formula & space group & case & functional & remark & result & observed \\
\hline
Na2ZnHfO4 & C2/m & - & PBEsol & - & unit-cell edge length a 10.91 angstrom; b lattice parameter 3.138 angstrom; length of lattice vector c 5.444 angstrom; ρ 6.376 g cm⁻³; average nearest-neighbor distance 2.171 angstrom; conventional-cell β 98.75 degrees & - \\
Ni₃Pt & #47 & - & SCAN & - & density of states within about 0.2 eV of the Fermi energy 1.171 states/eV per atom; average Fermi velocity 2.790 10⁵ m/s; spin polarisation in the vicinity of the Fermi level -71.94 %; largest atomic spin magnetic moment 0.891 μB & - \\
rock-salt InAs & - & - & PBE+D3 & - & cell volume per atom 23.4 Å^3/atom & InAs (F-43m): volume = 27.79 Å³/atom (diffraction) \\
AlGaO₃ & #155 & biaxial ε∥ = +1.5%, (0001) plane & LDA (VWN) & - & theoretical smallest valence-to-conduction band gap at the same k-point 3.823 eV & AlGaO3 (alloy, R-3c): band gap = 6.45 eV (film, XPS energy-loss onset) \\
Ta2CrN3 & P-62m & at 9 GPa & PBEsol & - & volume strain εV -2.619 % & - \\
Cd₃Na₂Te₄ & #215 & external pressure of 0.5 GPa & PBEsol & without LO-TO splitting & ω_max(Γ) 233 1/cm & - \\
MnLiSeTe & #8 & [100] axis strained uniaxially by -1.5% & PBEsol & doubtful & E(ε) − E(0) 0.734 meV per atom & - \\
Ti₂SrBaO₆ & #123 & +1.5% shear, axes [110] and [001] & GLLB-SC & doubtful: the result may have an error that comes from the set-up or the analysis & CBM effective mass 0.77 m_e & - \\
AlCu₂Ag & #216 & external pressure of 6 GPa & PET-OMAD-S (machine-learned potential) & - & cell volume per atom 12.9 Å^3/atom & - \\
Ag₄BN₂Cl & #123 & - & HSE06@PBE & - & theoretical smallest valence-to-conduction band gap at the same k-point 1.165 eV & - \\
AlGaBP₃ & #20 & +3% shear, axes [010] and [001] & PBE & - & average nearest-neighbor distance 2.130 angstrom; shortest P–neighbor distance in the first coordination shell 2.003 angstrom; longest P–neighbour distance in the first coordination sphere 2.046 angstrom & - \\
α-CrCsCl₃ & #194 & in the ferromagnetic phase & PBE & - & unit-cell edge length a 7.406 angstrom; length of lattice vector c 6.187 angstrom; ρ 3.291 g cm⁻³; average nearest-neighbor distance 2.748 angstrom & CrCsCl3 (α, P63/mmc): a = 7.257, c = 6.238 Å (single crystal, X-ray diffraction) \\
PtZrS₂Se₂ & #10 & - & PET-MAD-S 1.6 (machine-learned potential) & doubtful: it includes the strain energy of another functional's geometry & E_f -0.99 eV per atom & - \\
Pb2AsI & Amm2 & at 3 GPa & HSE06@PBE & - & theoretical band gap 0.42 eV & - \\
AlIn₆As₄Sb₃ & #44 & biaxial ε∥ = +0.5%, (001) plane & PBE+D3(BJ) & - & cell volume per atom 30.8 Å^3/atom & - \\
rock-salt CaS & #225 & - & PBE+D3(BJ) & - & cell volume per atom 22.4 Å^3/atom & volume = 23.03 Å³/atom (diffraction) \\
WN & P63mc & - & PBEsol & - & unit-cell edge length a 2.889 angstrom; length of lattice vector c 6.416 angstrom; ρ 14.17 g cm⁻³; average nearest-neighbor distance 1.991 angstrom & WN (hexagonal, P-6m2): density = 15940 kg/m³ \\
SnSb2Te4 & - & sheet & LDA & - & theoretical smallest valence-to-conduction band gap at the same k-point 0.688 eV & - \\
α-CdSO₄ & - & [001] axis strained uniaxially by -1.5% & PBE & - & theoretical smallest valence-to-conduction band gap at the same k-point 3.241 eV & - \\
Sn₃CuO₄ & #99 & external pressure of 3 GPa & r²SCAN+rVV10 & - & density of states within about 0.2 eV of the Fermi energy 0.197 states/eV per atom & - \\
NbVCSi & #160 & - & PBEsol & - & density of states within about 0.2 eV of the Fermi energy 0.896 states/eV per atom; average Fermi velocity 3.495 10⁵ m/s & - \\
MoTaS₃Se & #164 & [11-20] axis strained uniaxially by -1.2% & PBE+D3(BJ) & - & mean lateral strain ε_lat 0.233 % & - \\
ordered Si₀.₅Ge₀.₅O₂ & #14 & biaxial ε∥ = +0.75%, (001) plane & PBE & - & harmonic average of the effective mass of holes over crystal directions 1.356 m_e; E(ε) − E(0) 1.153 meV per atom; direction-averaged in-plane stress σip (positive for tension) 3.099 GPa & - \\
ZrSiC₂ & #186 & biaxial ε∥ = +3%, (0001) plane & PBEsol & - & E(ε) − E(0) 22.02 meV per atom; direction-averaged in-plane stress σip (positive for tension) 8.555 GPa & - \\